Compound & Space group & Case & Functional & Remark & Result & lab value \\
\hline
Hf$_{2}$ZrTi$_{2}$N$_{5}$ & Imm2 & ε$_{biax}$ = +3% in the (001) plane & DFT-PBE & - & DOS near E$_{F}$ (about ±0.2 eV) 0.384 states/eV per atom & - \\
Al$_{6}$P$_{2}$NAs$_{3}$ & P31m & - & DFT-PBE & doubtful & static dielectric constant κ 12.0 & - \\
Ga$_{2}$PAs & P3m1 & (10-10) biaxial strain, ε$_{∥}$ = -3%, ε$_{⊥}$ = 0 & DFT-PBEsol & - & mean nearest-neighbour distance 2.329 angstrom; shortest Ga–neighbor distance in the first coordination shell 2.308 angstrom; first-shell Ga bond distance (max.) 2.393 angstrom & - \\
RuAl2 & I4/mmm & -1% biaxial strain in the (001) plane & DFT-PBEsol & - & strain energy E$_{s}$ 3.067 meV atom⁻¹; average in-plane normal stress (+ tensile, − compressive) -3.406 GPa & - \\
GaAl$_{2}$Sb$_{3}$ & Imm2 & - & DFT-PBEsol & - & density 4.653 g/cc; mean nearest-neighbour distance 2.656 angstrom & - \\
Ga$_{4}$N$_{3}$As & Pmm2 & - & PET-OMAD-S (machine-learned potential) & - & E$_{f}$ -0.34 eV atom⁻¹ & - \\
InBNSb & P3m1 & ε$_{biax}$ = -1.2% in the (0001) plane & DFT (r2SCAN) & - & cell volume per atom 17.0 Å³ per atom & - \\
MnFeCo$_{6}$ & P4/mmm & - & DFT-PBEsol & - & magnetic moment 1.82 Bohr magnetons per atom & - \\
Ca$_{2}$CrReO$_{6}$ & Fm-3m & - & DFT-PBE & doubtful & E$_{f}$ -2.23 eV atom⁻¹ & - \\
Ag$_{2}$AlInTe$_{4}$ & I-4 & - & DFT-PBEsol & - & cell volume per atom 31.3 Å³ per atom & - \\
CdZnO$_{2}$ & P3m1 & - & LAK & - & calculated minimum direct band gap 0.598 eV & - \\
W$_{2}$Se$_{3}$Te & - & atomically thin sheet, +3.2% in-plane biaxial strain & DFT-PBE & doubtful & directionally averaged hole effective mass (harmonic mean) 2.199 m_e & - \\
GdCo$_{2}$GeSi & I4mm & - & MACE-MPA-0 (machine-learned potential) & - & cell volume per atom 15.6 Å³ per atom & - \\
InGaS$_{2}$ & P-6m2 & - & PBE+D3(BJ) & - & directionally averaged hole effective mass (harmonic mean) 0.353 m_e; modulus of rigidity (Hill average) 18.97 GPa; modulus of elasticity (Hill average) 47.56 GPa; stiffness matrix element C11 89.73 GPa; stiffness matrix element C12 26.99 GPa & - \\
Pb2SbCl & P3m1 & - & DFT-PBEsol & - & directionally averaged hole effective mass (harmonic mean) 0.953 m_e; stiffness matrix element C11 41.20 GPa; stiffness matrix element C12 20.11 GPa; stiffness matrix element C13 21.09 GPa; stiffness matrix element C33 32.52 GPa & - \\
altaite (PbTe) & - & - & DFT (r2SCAN) & - & calculated minimum direct band gap 1.094 eV & smallest direct gap = 0.32 eV (rocksalt, 300 K) \\
SnS$_{2}$ & Fd-3m & -1% strain applied along the [110] axis & revTPSS & - & strain energy E$_{s}$ 0.538 meV atom⁻¹; σ (uniaxial, tension positive) -0.731 GPa & - \\
CoZnTe$_{2}$ & P-4m2 & ε$_{biax}$ = +1.5% in the (001) plane & BLYP & - & largest on-site spin moment 1.822 μ_B & - \\
Ag$_{3}$GaO$_{3}$ & R32 & - & DFT-PBEsol & - & DOS near E$_{F}$ (about ±0.2 eV) 0.589 states/eV per atom & - \\
B11 TiCu & - & - & DFT-PBEsol & - & E$_{f}$ -0.14 eV atom⁻¹ & formation enthalpy = -22.25 kJ/mol (calorimetry) \\
Si2GeC & Cm & +1% uniaxial strain along [010] & DFT (r2SCAN) & - & DOS near E$_{F}$ (about ±0.2 eV) 0.109 states/eV per atom & - \\
CuPt-ordered In$_{2}$PAs & R3m & ε$_{biax}$ = +3% in the (0001) plane & DFT-PBE & - & strain energy E$_{s}$ 16.09 meV atom⁻¹; average in-plane normal stress (+ tensile, − compressive) 3.139 GPa & - \\
RuCoPtSi6 & Imm2 & +0.75% biaxial strain in the (100) plane & DFT-PBE & - & DOS near E$_{F}$ (about ±0.2 eV) 0.242 states/eV per atom; strain energy E$_{s}$ 1.393 meV atom⁻¹; average in-plane normal stress (+ tensile, − compressive) 2.067 GPa & - \\
Ge$_{5}$Sn & I-4m2 & +0.75% strain applied along the [001] axis & CHGNet 0.3.0 (machine-learned potential) & doubtful: it relaxed to a cell whose proportions differ from the given one's by over 8% & cell volume per atom 25.9 Å³ per atom & - \\